| Crystal | Space group | Functional | Result | measured |
|---|---|---|---|---|
| TaNbRu4 | P-3m1 | PET-OMat-S (machine-learned potential) | formation energy -0.10 eV/atom | - |
| kesterite Cu2ZnGeS4 | I-4 | mBJ | calculated band gap 1.28 eV | band gap = 2.11 eV (10 K, optical transmission) |
| titanium germanide (TiGe) | #65 | PET-OMat-S (machine-learned potential) | formation energy -0.48 eV/atom | - |
| palladium platinum cobalt germanide (PdPt2CoGe2) | #187 | HSE06 | calculated band gap 0.00 eV | - |